1. Al₂Se₃ in R3, no. 146: PBEsol (remark: doubtful) static dielectric constant 11
2. Zn₂SrSb₂ in P-3m1, no. 164, +1.5% uniaxial deformation along [11-20]: SevenNet-l3i5 (machine-learned potential) energy relative to the unstrained cell 0.928 meV/atom, uniaxial stress, positive in tension 0.697 GPa
3. tetragonal perovskite TiBaO₃, +3% equibiaxial strain in (100), other strain components zero: LDA energy relative to the unstrained cell 22.95 meV/atom, mean in-plane stress, positive in tension 8.941 GPa
4. HgYCsSe₃ in Cmcm, no. 63: r2SCAN longest distance from Hg to its first shell of neighbours 2.748 Å
5. sphalerite (ZnS), -2.4% (001) biaxial strain: Stillinger-Weber (force field) volume 19 Å³ per atom [observed: unstrained ZnS (F-43m): volume = 19.78 Å³/atom (diffraction)]
6. CrCa₂OF₆ in Cc, no. 9: PBE+U lattice constant a 10.81 Å, lattice constant b 8.044 Å, lattice constant c 6.689 Å, β of the conventional cell 118.6 °
7. PbGaTi₆ in P-6m2, no. 187, +2% uniaxial deformation along [11-20]: PBEsol computed band gap 0.0 eV
8. PtCoGeSi in Pm: SevenNet-l3i5 (machine-learned potential) volume 14 Å³ per atom
9. La5Sb3 in P63/mcm: PBE (remark: doubtful) density of states within about 0.4 eV of the Fermi level 0.985 states/eV per atom
10. CaCdCl4, sheet: PBE electron affinity 4.0 eV
11. BiSbTe3 in R3m: PBE+D3(BJ) lattice constant a 4.330 Å, lattice constant c 30.05 Å, density 7.287 g/cm³, mean distance to the nearest neighbour 3.063 Å
12. Zr₃Hf₃O₂ in C2, no. 5, -2% (001) biaxial strain: PBEsol lattice constant a 9.412 Å, lattice constant b 5.436 Å, lattice constant c 5.203 Å, density 10.49 g/cm³, mean distance to the nearest neighbour 2.215 Å, shortest distance from O to its first shell of neighbours 2.200 Å
13. Cu₅MgS₃Se₃ in P3m1, no. 156: PBEsol formation energy -0.3 eV per atom
14. FeCo in Cmmm, no. 65: revPBE (remark: doubtful: it includes the strain energy of another functional's geometry) energy relative to the Amm2 structure 0.56 meV/atom
15. NiSc in Pm-3m, -1.5% biaxial strain in the (001) plane: PBEsol (remark: doubtful) energy relative to the unstrained cell 4.839 meV/atom
16. FeBiSc₂O₆ in Cm, no. 8, -2% (001) biaxial strain: PBEsol longest distance from Sc to its first shell of neighbours 2.091 Å, strain normal to the (001) plane 1.250 %